Calculated properties

- Cu6Be2Si3 [Ibam], start: r²SCAN: G₀W₀@r2SCAN lifetime of electrons at 2 eV by G0W0 11.4 fs, inelastic mean free path of electrons at 2 eV by G0W0 8.0 nm, lifetime of holes at 2 eV by G0W0 13.7 fs, inelastic mean free path of holes at 2 eV by G0W0 5.2 nm, inelastic mean free path of electrons at 5 eV by G0W0 1.9 nm
- Cu2InBSe4 [I-4]: AMSET without the carriers' screening of phonons (r2SCAN's bands fitted to HSE06's, with spin-orbit coupling) share of polar phonons in the pure crystal's scattering of holes at 600 K 95 %, ratio of the best axis's peak power factor with holes at 600 K by AMSET to the worst axis's at that doping 1.4, peak power factor with holes at 600 K by AMSET along the best axis 25.5 μW/(cm K²), conductivity with 10¹⁹ holes per cm³ at 600 K by AMSET 27 S/cm, mobility with 10¹⁹ holes per cm³ at 600 K by AMSET 17 cm²/(V s)
- W2MoS6 [P63/mcm]: r2SCAN+rVV10 shear modulus 34 GPa, Young's modulus 86 GPa
- Pt6Sn2B [Fm-3m]: DFT-r2SCAN formation energy -0.2 eV per atom
- GdB3O6 [R3c]: DFT-r2SCAN volume 11 Å³ per atom [observed: GdB3O6 (C2/c): volume = 9.81 Å³/atom (diffraction)]
- CdInGaGeN4 [Pc]: DFT-r2SCAN net magnetic moment 0.0 μB per atom
- BaCa(O2)2 [P-1]: PBE0 formation energy -1.9 eV per atom
- TbNbO4 [P2/c]: r2SCAN, quasi-harmonic to first order mean linear thermal expansion at 300 K by r2SCAN 7.2 10⁻⁶/K, mean linear thermal expansion from 300 to 1000 K by r2SCAN 8.3 10⁻⁶/K, mean Grüneisen parameter at 300 K by r2SCAN 1.35, thermal pressure coefficient at 300 K by r2SCAN 3.44 MPa/K, thermal expansion along a at 300 K by r2SCAN 7.2 10⁻⁶/K, thermal expansion along b at 300 K by r2SCAN 9.1 10⁻⁶/K
- ZnGa2SiN4(102) [I-42m]: DFT-r2SCAN surface energy 2.2 J/m²
- Ba2CaFeMo2O9 [Pc]: DFT-r2SCAN density 6.04 g/cm³, energy above competing phases 83 meV/atom, cohesive energy 5.73 eV/atom, states at Fermi level 0.15 per eV per atom
- LiMnIr6 [Fm-3m]: DFT-r2SCAN formation energy -0.1 eV per atom
- Mo5N4 [R-3m]: DFT-r2SCAN volume 11 Å³ per atom